DFT results

[DFT-LDA] YGa3 (space group Pm-3m) (remark: without LO-TO splitting): highest zone-center phonon frequency = 219 cm⁻¹
[PET-OMat-S+D3(BJ) (machine-learned potential)] ordered W0.25Mo0.75S1.5Se0.5 (space group Cm, No. 8) (remark: without LO-TO splitting): highest zone-center phonon frequency = 447 cm⁻¹
[LCBOP (force field)] carbon (C), nanosheet, in-plane ε_xx = ε_yy = -1.2% (remark: without LO-TO splitting): highest zone-center phonon frequency = 1624 cm⁻¹
[DFT (PBE)] ordered Ga0.5Al0.5As0.5Sb0.5 (space group R3m, No. 160), at a pressure of 3 GPa (remark: without LO-TO splitting): highest zone-center phonon frequency = 334 cm⁻¹
[DFT (PBEsol)] CdZnSe2 (space group R3m) (remark: without LO-TO splitting): highest zone-center phonon frequency = 211 cm⁻¹
[MACE-MPA-0 (machine-learned potential)] ordered NiSe0.5S0.5 (space group P-6m2, No. 187) (remark: without LO-TO splitting): highest zone-center phonon frequency = 214 cm⁻¹
[SevenNet-l3i5 (machine-learned potential)] MnP2FeO6 (space group R3, No. 146) (remark: without LO-TO splitting): highest zone-center phonon frequency = 1136 cm⁻¹
[DFT (PBEsol)] VSiO4 (space group I41md, No. 109) (remark: without LO-TO splitting): highest zone-center phonon frequency = 854 cm⁻¹
[optB88-vdW] lithium niobium sulfide (Li3NbS4) (space group P-43m, No. 215), (001) plane strained biaxially by +0.75% (remark: without LO-TO splitting): highest zone-center phonon frequency = 481 cm⁻¹
[MACE-MPA-0 (machine-learned potential)] hexagonal lanthanum sesquioxide, ε_[1-100] = -0.75%, uniaxial (remark: without LO-TO splitting): highest zone-center phonon frequency = 408 cm⁻¹ [experiment: unstrained La2O3 (P-3m1): highest zone-centre phonon 408 cm⁻¹ (single crystal, Raman spectroscopy)]
[DFT (PBEsol)] Li-Mg-Pt compound LiMg2Pt (space group Fm-3m, No. 225), (001) plane strained biaxially by +0.5% (remark: without LO-TO splitting): highest zone-center phonon frequency = 367 cm⁻¹
[DFT (r2SCAN)] cubic cesium trichlorogermanate (remark: without LO-TO splitting): highest zone-center phonon frequency = 120 cm⁻¹ [experiment: CsGeCl3 (R3m): highest zone-centre phonon 237 cm⁻¹ (powder, unpolarised Raman)]